Computed values

At the r2SCAN+rVV10 level, Zr3O5Te (Pmmn) shows an average volume per atom of 13.9 Å³ per atom.
According to DFT-r2SCAN, Mn2Ni2GeSi (Pmc21) has a maximum magnetic moment on an individual atom of 3.34 μB, a saturation magnetization of 0.98 T, a magnitude of the spin polarisation of the Fermi-level density of states of 28 % and a ferromagnetic stabilization energy relative to the lowest competing magnetic order of 39 meV per magnetic atom.
At the DFT-HSE06 level, the potassium copper tantalum sulfide K₂CuTaS₄ (Fddd) shows an E_form of -1.21 eV per atom.
According to DFT-r2SCAN, Y₂Fe₃Ni intermetallic (R3̄m) has a maximum magnetic moment on an individual atom of 2.67 μB, a saturation magnetization of 0.74 T, a magnitude of the spin polarisation of the Fermi-level density of states of 52 % and a ferromagnetic stabilization energy relative to the lowest competing magnetic order of 73.3 meV per magnetic atom.
According to DFT-r2SCAN, the actinium hafnium arsenide Ac₃HfAs₅ (P6₃/m) has a ρ of 8.59 g cm⁻³, an energy relative to the most stable decomposition products of 14 meV atom⁻¹, a cohesive energy of 4.93 eV per atom and a N(EF) of 0.19 per eV per atom.
At the r2SCAN+U+rVV10 level, the potassium manganese fluoride K₂MnF₅ (C2/m) (remark: the magnetic order is undecided) shows a net magnetization of 0.50 μB/atom.
At the DFT-HSE06 level, CsSnS2 (C2) shows a calculated Eg^dir of 2.72 eV.
At the r2SCAN+U+rVV10 level, Rb2NaMnF6 (I4/mmm) shows an E_form of -3.04 eV per atom.
According to DFT-r2SCAN, the rubidium nickel hydride Rb₂NiH₆ (Fm3̄m) has an electronic part of the relative permittivity at the r²SCAN level of 2.64.
According to PBE0, Fe₂O(AsO₄) (C2/c) has a maximum magnetic moment on an individual atom of 3.99 μB, a saturation magnetization of 0.00 T and a ferromagnetic stabilization energy relative to the lowest competing magnetic order of -51 meV per magnetic atom.
At the DFT-r2SCAN level, the barium copper iridium oxide Ba₂CuIrO₆ (I4/m) shows a ρ of 7.81 g cm⁻³, an energy relative to the most stable decomposition products of 12 meV atom⁻¹ and a cohesive energy of 5.01 eV per atom.
As measured, CuInTe2 (I-42d) has a volume of 29.33 Å³/atom (diffraction). At the DFT-r2SCAN level, the copper indium telluride CuInTe₂ (I4̄2d) shows an average volume per atom of 30.3 Å³ per atom.